[TASK] Rb4Au4Se2TeS (Imm2), at 4 GPa: calculated energy gap = 2.8 eV
[DFT-r2SCAN] bismuth oxytelluride (Bi₂O₂Te) (I4/mmm), biaxially strained by +0.8% in the (110) plane: ε⊥ (normal to the (110) plane) = -0.470 %
[DFT-r2SCAN] CaAl2Te4 (I422): formation enthalpy = -0.9 eV/atom
[rVV10] PbAt2 (P63mc), -1.2% uniaxial strain along [11-20] (remark: doubtful: the cell may not be fully relaxed): lowest ω_opt(Γ) (< 0 if imaginary) = 14.91 1/cm
[PET-OMat-S (machine-learned potential)] YSc₂AlN₄ (R3̄m): lowest ω_opt(Γ) (< 0 if imaginary) = 131.2 1/cm
[DFT (LDA)] Hf₂Pt₂ZnHg (C2/m): DOS within ~0.2 eV of EF = 0.344 states/eV per atom
[HSE06+D3(BJ)] ZnSb2S (R3m): CBM effective mass = 0.24 m_0
[DFT-PBEsol] ScNi₂Si₂ (I4/mmm): DOS within ~0.2 eV of EF = 0.723 states/eV per atom, direction-averaged Drude plasma frequency = 5.047 eV, unscreened plasma energy in the basal plane = 4.399 eV, bare c-axis plasma frequency ωp,c = 6.140 eV, product of resistivity and electron mean free path, averaged over directions = 8.962 10⁻¹⁶ Ω m², basal-plane resistivity scaling figure of merit (ρ0λ) = 11.15 10⁻¹⁶ Ω m²
[DFT-HSE06] Mg₃Ti₄Al (P4/mmm): DOS within ~0.2 eV of EF = 0.468 states/eV per atom
[DFT-r2SCAN] Sr₄BiMoH₄ (Cmmm): mean bond length at the Mo site for 20-fold coordination = 3.894 angstrom
[DFT-PBEsol] Mg₂PH (R3̄m): arithmetic mean of the Voigt and Reuss shear moduli = 22.43 GPa, Young's modulus E in the Hill approximation = 58.07 GPa, elastic modulus C11 = 94.71 GPa, elastic modulus C12 = 20.42 GPa, elastic modulus C13 = 23.46 GPa
[PET-MAD-S 1.6 (machine-learned potential)] In₅GaAs₆ (P31m): bulk modulus B = 57 GPa
[SCAN] LaYPS (R3m) (remark: doubtful: it includes the strain energy of another functional's geometry): formation enthalpy = -2.2 eV/atom
[DFT-PBEsol] Ga3Al2N2As3 (I-4m2): bulk modulus B = 99 GPa
[DFT-HSE06] rh-indium oxide: atomic volume = 13 Å³ per atom [experimental value: volume 12.61 Å³/atom (diffraction)]
[DFT-PBEsol] OsPdAs (F4̄3m): DOS within ~0.2 eV of EF = 0.411 states/eV per atom, mean Fermi speed = 7.511 10⁵ m/s, arithmetic mean of the Voigt and Reuss shear moduli = 82.98 GPa, Young's modulus E in the Hill approximation = 221.2 GPa, elastic modulus C11 = 367.1 GPa, elastic modulus C12 = 147.7 GPa
[DFT-PBEsol] potassium dichloroiodate (KICl₂) (R3̄m): formation enthalpy = -1.2 eV/atom
[AM05] Al₃GaN₃As (Cm): DOS within ~0.4 eV of EF = 0.043 states/eV per atom
[DFT-r2SCAN] Hg2SeTe (R3m): DOS within ~0.2 eV of EF = 0.410 states/eV per atom, mean Fermi speed = 4.886 10⁵ m/s
[DFT-r2SCAN] Be₂CdZn₂S₅ (R3m), biaxially strained by +2% in the (112̄0) plane: atomic volume = 19 Å³ per atom
[DFT (LDA)] Ti₂N₂O (I4/mmm): atomic volume = 14 Å³ per atom
[AK13] zincblende aluminum arsenide, -1.5% strain applied along the [110] axis: calculated energy gap = 2.6 eV [experimental value: unstrained AlAs (zincblende, F-43m): band gap 2.15 eV (300 K, indirect, excitonic gap, photoluminescence)]
[DFT (LDA)] Rb2ZrClI4Br (I4mm) (remark: doubtful: the cell and its end members may not have kept one structure): mixing energy relative to Rb₂ZrClBr₅ and Rb₂ZrClI₅ in the I4mm structure = -4.557 meV per atom
[DFT-PBEsol] Mo3Nb (Cmcm): DOS within ~0.2 eV of EF = 0.469 states/eV per atom, arithmetic mean of the Voigt and Reuss shear moduli = 110.9 GPa, Young's modulus E in the Hill approximation = 291.0 GPa, νH = 0.311, longitudinal acoustic velocity (polycrystalline average) = 6.360 km/s, shear sound speed (polycrystalline) = 3.329 km/s